First-principles data

BLYP predicts that NbZnPt2 (space group P4/mmm) has a density of states within about 0.4 eV of the Fermi level of 0.958 states/eV per atom. DFT-PBEsol gives Sc2AgZn (space group P4/mmm) a density of states within about 0.2 eV of the Fermi level of 0.820 states/eV per atom, a mean Fermi velocity of 2.695 10⁵ m/s, a shear modulus (Hill average) of 41.97 GPa, a Young's modulus (Hill average) of 108.5 GPa, an elastic constant C11 of 118.1 GPa and an elastic constant C12 of 75.52 GPa. SevenNet-0 (machine-learned potential) gives La5LuIn2N2 (space group I4/mmm) an energy of formation of -0.9 eV/atom. DFT-HSE06 predicts that KSeO2Br (space group P21/m) has a calculated band gap of 2.7 eV. DFT-PBEsol gives TaWMoRu (space group F-43m) a bulk modulus of 289 GPa. PBEsol+D3(BJ) gives GaAlB2P4 (space group Amm2) a lowest optical phonon at the zone centre (negative if imaginary) of 94.76 cm⁻¹. DFT-HSE06 predicts that ordered Sn0.6Si0.3Ge0.1 (space group R3m) (uniaxial [11-20] strain of +1%, laterally clamped) has an energy relative to the unstrained cell of 1.139 meV/atom and a uniaxial stress, positive in tension of 1.241 GPa. DFT-r2SCAN predicts that CuAu-I ordered InGaAs2 (space group P-4m2) (+1% uniaxial strain along [001]) has an energy relative to the unstrained cell of 0.530 meV/atom and a uniaxial stress, positive in tension of 0.708 GPa. AM05 gives Sn3N4 (space group R-3m) a volume of 13 Å³/atom. DFT-HSE06 predicts that BaMgRh2N2 (space group P4/mmm) (cell parameters taken from CaMgRh2N2) has a lowest optical phonon at the zone centre (negative if imaginary) of -69.00 cm⁻¹. AM05 predicts that Hg3Se2Te (space group Imm2) has an energy of formation of -0.2 eV/atom. PET-OMAD-S (machine-learned potential) gives RbCsIn2Se4 (space group P-6m2) a shear modulus (Hill average) of 17.59 GPa, a Young's modulus (Hill average) of 45.76 GPa, an elastic constant C11 of 59.31 GPa, an elastic constant C12 of 30.76 GPa, an elastic constant C13 of 23.34 GPa and an elastic constant C33 of 71.76 GPa. DFT-PBEsol predicts that ZrCu5Sb (space group P4/mmm) has a lowest optical phonon at the zone centre (negative if imaginary) of 56.66 cm⁻¹. DFT-r2SCAN gives YZnSn2 (space group P4/nmm) ((001)-plane biaxial strain: +1%) (remark: without LO-TO splitting) a top optical phonon of 176 cm-1. DFT-r2SCAN gives CuAu-ordered CuInS2 (space group P-4m2) an energy of formation of -0.7 eV/atom. Experiment gives CuInS2 (I-42d) a formation enthalpy of -222 kJ/mol (give or take 0.034, from 902 to 1,110 K, by Knudsen-cell mass spectrometry). DFT-PBEsol gives AlGeO3 (space group P-31m) a static permittivity of 9. DFT-PBEsol gives ordered SnS0.5Se1.5 (space group C2) a volume of 30 Å³/atom. DFT-r2SCAN predicts that AgNi7 (space group P4/mmm) (cell parameters taken from AgCu7) has a density of states within about 0.2 eV of the Fermi level of 1.223 states/eV per atom, a spin polarisation near the Fermi level of -74.73 % and a largest spin moment on one atom of 0.835 μB. LDA (VWN) predicts that NiCu4Al5 (space group P4/mmm) has a density of states within about 0.2 eV of the Fermi level of 0.231 states/eV per atom. DFT-PBEsol gives Y3Ru2Cu (space group P4/mmm) a resistivity times mean free path, ρλ (along c) of 11.62 10⁻¹⁶ Ω m², a Poisson's ratio (Hill average) of 0.310, a longitudinal speed of sound in a polycrystal of 4.595 km/s, a transverse speed of sound in a polycrystal of 2.413 km/s and an elastic Debye temperature of 299.1 K. ωB97X gives Sr2ScTaO6 (space group P4/mmm) a calculated band gap of 9.6 eV. PET-OMat-S (machine-learned potential) gives CrB-type VB a lowest optical phonon at the zone centre (negative if imaginary) of 285.6 cm⁻¹. DFT-HSE06 predicts that Zn4TaPN6 (space group Cm) has a calculated band gap of 3.6 eV. DFT (LDA) gives Ca4YScSe6 (space group C2/m) a calculated band gap of 0.0 eV.